A (0 1 0)-oriented surface of BaAg₂SnSe₄ (#23) (top layer 2 Se, then BaAg₂Sn, from the bulk band edges) was studied in r²SCAN+rVV10, where its IP equals 4.77 eV.

Within r²SCAN, pyrite-type ZnO₂ is found to have an atomic volume of 9.6 Å³/atom.

F substituting for O in C₈H₁₂Br₂O₄ (#14) (site 4e at 0.45 0.14 0.26) was studied in r²SCAN+rVV10 with HSE06 band edges, where its unpaired electron count at charge +1 equals 0.00, its unpaired electron count at charge 0 equals 1 and its unpaired electron count at charge -1 equals 0.00.

Within r²SCAN+rVV10 with HSE06 band edges, a Se monovacancy in Cu₂MoSe₄ (#111) (in the growth that favours it most) is found to have a defect formation energy ΔHD,q (q = +1, EF = EV) of 2.55 eV, a defect formation energy ΔHD,q (q = 0, EF = EV) of 2.77 eV and a defect formation energy ΔHD,q (q = -1, EF = EV) of 4.40 eV.

Within r²SCAN, a random solid solution of YMgZn₀.₄₇₆Al₀.₅₂₄ (#189) is found to have a ΔHf of -0.34 eV atom⁻¹.

A P monovacancy paired with Mg substituting for In in InP was studied in r²SCAN, where its ε(0/+2) − Ev equals 0.17 eV.

Within r²SCAN with HSE06 band edges, Li substituting for Zn in Mg₂ZnO₃ (#36) (in the growth that favours it most) (remark: further charges may be stable) is found to have a defect formation energy ΔHD,q (q = 0, EF = EV) of 1.55 eV and a defect formation energy ΔHD,q (q = -1, EF = EV) of 3.05 eV.

Within DD-RSH-CAM, antisite Ga on the Al sublattice in SrGaAlS₄ (#125) is found to have an ε(0/+1) − Ev of 0.10 eV and a donor ionization energy (0/+1) of 4.56 eV.

Interstitial Bi in BGO (Bi₄Ge₃O₁₂) was studied in r²SCAN with HSE06 band edges, where its ε(+1/+3) − Ev equals 2.60 eV, its Ec − ε(+1/+3) equals 2.36 eV, its ε(−3/−2) − Ev equals 4.04 eV and its Ec − ε(−3/−2) equals 0.91 eV.

Within HSE, diffusion of interstitial N in 4H-SiC (net charge 0, unpaired electrons: 1) is found to have a migration energy barrier Em parallel to the (0 0 1) plane of 2.57 eV.

An Al monovacancy paired with Si substituting for Al in AlN was studied in r²SCAN (remark: v_Al can rearrange into a lower defect), where its pair binding energy (Si_Al⁺¹ + V_Al⁺¹ → (Si_Al-V_Al)⁺², energy cost of separating the pair) equals -0.39 eV, its pair binding energy (Si_Al⁺¹ + V_Al⁰ → (Si_Al-V_Al)⁺¹, energy cost of separating the pair) equals 0.27 eV, its pair binding energy (Si_Al⁺¹ + V_Al⁻¹ → (Si_Al-V_Al)⁰, energy cost of separating the pair) equals 1.01 eV, its pair binding energy (Si_Al⁺¹ + V_Al⁻² → (Si_Al-V_Al)⁻¹, energy cost of separating the pair) equals 1.39 eV and its pair binding energy (Si_Al⁺¹ + V_Al⁻³ → (Si_Al-V_Al)⁻², energy cost of separating the pair) equals 1.83 eV.

CrAs (#194) was studied in r²SCAN, where its atomic volume equals 16.7 Å³/atom. In the lab, CrAs (Pnma) shows a volume of 15.57 Å³/atom (diffraction).

A (0 1 0)-oriented surface of ScZr₂Cu₃Al₃ (#38) (top layer ScCuAl, then Al) was studied in r²SCAN, where its WF equals 4.06 eV.

Within r²SCAN with HSE06 band edges, La substituting for Ba in Ba₇Zr(BO₃)₆ (#148) (site 3a at 0 0 0) (remark: further charges may be stable) is found to have a zero-phonon line for hole capture in charge state 0 of 4.36 eV, a relaxation energy E_rel (hole capture, initial charge 0) of 1.14 eV, an average phonon energy ⟨ħω⟩ for hole trapping at a defect of charge 0 of 81 meV, a HR factor S, lower limit (h⁺ capture, charge state 0) of 14.0, a classical hole capture barrier (q = 0) of 2.27 eV and a peak photon energy emitted if hole capture by the 0 charge state is radiative of 3.21 eV.

A (1 0 1)-oriented surface of Pr₆N₃S₄Br (#62) (top layer Pr, then Pr₂NS₂Br) was studied in r²SCAN, where its surface energy γ equals 0.97 J/m^2.

Within r²SCAN with HSE06 band edges, Cl substituting for O in Cs₃Y(PO₄)₂ (#4) (site 2a at 0.43 0.32 0.99) is found to have an ε(−1/+1) − Ev of 3.85 eV and an Ec − ε(−1/+1) of 2.40 eV.